Computed values

triclinic RuB₄S₄ in P1, #1 by r2SCAN -> net magnetization 0.0 μB/atom
tetragonal Na₂Sc₃Au₄ intermetallic in I4/mmm, #139 by r²SCAN+rVV10 -> density ρ 8.41 g cm⁻³, cohesive energy per atom 3.98 eV atom⁻¹, total DOS at the Fermi energy 0.561 per eV per atom
RbBaPt4 in F-43m by r2SCAN -> formation energy per atom -0.6 eV atom⁻¹
cubic Hg₇P₄Cl₆ in Pa3̄, #205 by r²SCAN+rVV10 -> average volume per atom 25 Å^3/atom
tetragonal lithium beryllium phosphide (LiBeP) in P4/nmm, #129 by r²SCAN+rVV10 -> average volume per atom 13 Å^3/atom; vs expt.: volume 13.15 Å³/atom (diffraction)
β-MoMgO₄ by r2SCAN -> net magnetization 0.0 μB/atom
rhombohedral scandium indium selenide (ScInSe₂) in R3̄m, #166 by r2SCAN -> density ρ 5.17 g cm⁻³, energy above the lowest-energy combination of other phases 39 meV/atom, cohesive energy per atom 4.23 eV atom⁻¹
HT-PtTiGe in Pnma, #62 by r2SCAN -> average volume per atom 16 Å^3/atom
4H-SiC crystal grown in hydrogen (10^−1 bar, 1550 °C, anion share 1) with Al incorporated at 10^17.7 cm⁻³ and then heat-treated at 1200 °C by HSE06 defect energies in mass action (remark: hydrogen from H2 or its compound with the anion, whichever gives it the lower chemical potential) -> log10 of the hole concentration in cm⁻³ 16.84, log₁₀ solid solubility (cm⁻³) 19.38, thermodynamic supersaturation -1.15 eV
trigonal ordered GaTe₀.₅Se₀.₅ in P3̄m1, #164 by HSE06 -> calculated Eg (direct) 1.23 eV; vs expt.: GaTe0.5Se0.5 (alloy, monoclinic, C2/m): band gap 1.8 eV (nanostructure, photoluminescence)
InAs with +1.25% applied strain by PBEsol -> ΔE vs. binaries 0.0 meV/atom
olivine-type Al₂BeO₄ by G₀W₀@r²SCAN -> smallest vertical quasi-particle gap at the G₀W₀ level with an r²SCAN reference 9.99 eV, energy of the minimum direct gap above Eg in r²SCAN-based G₀W₀ 0.00 eV; vs expt.: band gap 9.0 eV (approximate value)
trigonal SnLiIO₆ in P312, #149 by r²SCAN+rVV10 -> density ρ 6.16 g cm⁻³, energy above the lowest-energy combination of other phases 52 meV/atom, cohesive energy per atom 3.82 eV atom⁻¹
GaAs + 30% AlAs (dopants: Be 10^19.8/cm³ and Te 10^19.45/cm³, growth conditions: 900 °C and anion share 0.64) by VASP (PBEsol with hybrid band edges) -> log10 of the hole concentration in cm⁻³ 19.38, log₁₀ solid solubility (cm⁻³) 20.31, thermodynamic supersaturation -0.182 eV
trigonal AlAgSeS in P3m1, #156, (101̄0) face by r²SCAN+rVV10 (remark: may be polar) -> γ_surf 0.6 J/m²
Li3MgAlTe2Se2 in P21/c by r²SCAN+rVV10 -> average volume per atom 23 Å^3/atom
monoclinic ordered Ga₀.₉₃₇₅Al₀.₀₆₂₅O₂H in P2, #3 by r2SCAN -> hydrogenic donor ionization energy ED 29.65 meV, orbit radius of a donor electron in the hydrogenic model 17.7 Å, static dielectric constant for point-charge screening 13.7
orthorhombic Pd₄Nd₈PbBa₃O₂₀ in Pnc2, #30 by HSE06 -> density ρ 7.76 g cm⁻³
orthorhombic hafnium arsenide (HfAs₂) in Pnma, #62, (210) face by r2SCAN -> workfunction 4.6 eV
F/Ge(111) at −2% strain by our DFT code (LDA) -> grafting energy -0.0983 eV per site, ionisation potential 7.03 eV, electron affinity energy 7.03 eV
GaAs, doped with 10^19.49 cm⁻³ Be, grown at 1000 °C with anion share 0.5 and 10^−1 bar of hydrogen, annealed at 475 °C by our DFT code (r²SCAN) -> log10 of the hole concentration in cm⁻³ 19.49, compensating charge density (log10 of the value in cm⁻³) 14.17, log₁₀ solid solubility (cm⁻³) 20.77, thermodynamic supersaturation -0.769 eV
SiC: 4H-SiC with 3 H added and 1 Si removed, in charge state +1, structure 7035e7 by our DFT code (PBEsol) -> energy difference ΔE with respect to the starting configuration -2.40 eV
monoclinic BaSiAs₂ in C2/c, #15 by r2SCAN -> calculated Eg (direct) 1.01 eV
cubic IrPtBe₂ intermetallic in Fm3̄m, #225 by PBE -> average volume per atom 11 Å^3/atom